First-principles data

* wurtzite CuI [P6<sub>3</sub>mc]: MS2 mean atomic volume 27 A^3/atom; vs experiment: volume 28.51 Å³/atom (diffraction)
* AuCoFe<sub>2</sub> [P4/mmm], -1.5% isotropic strain within the (110) plane: SevenNet-l3i5 (machine-learned potential) (remark: doubtful: it relaxed to a cell whose proportions differ from the given one's by over 8%) mean atomic volume 13 A^3/atom
* Li4AuCuSb2 [R3m], +3% biaxial strain in the (0001) plane: optB88-vdW mean atomic volume 18 A^3/atom
* V<sub>2</sub>Nb<sub>2</sub>CN<sub>3</sub> [Imm2], uniaxially strained by +1.5% along [001]: PET-MAD-S 1.6 (machine-learned potential) mean atomic volume 10 A^3/atom
* NiCuF<sub>4</sub> [Cmmm]: SevenNet-0 (machine-learned potential) mean atomic volume 12 A^3/atom
* Co<sub>9</sub>S<sub>8</sub> [Fm-3m], +1% isotropic strain within the (001) plane: PBEsol mean atomic volume 13 A^3/atom; vs experiment: unstrained Co9S8 (Fm-3m): volume 14.39 Å³/atom (diffraction)
* ferroselite (FeSe<sub>2</sub>), uniaxially strained by -1.5% along [001]: MACE-MPA-0 (machine-learned potential) mean atomic volume 16 A^3/atom; vs experiment: unstrained FeSe2 (Pnnm): volume 16.58 Å³/atom (diffraction)
* ZrCu [Cm]: EAM (force field) (remark: doubtful: it relaxed to a cell whose proportions differ from the given one's by over 8%) mean atomic volume 18 A^3/atom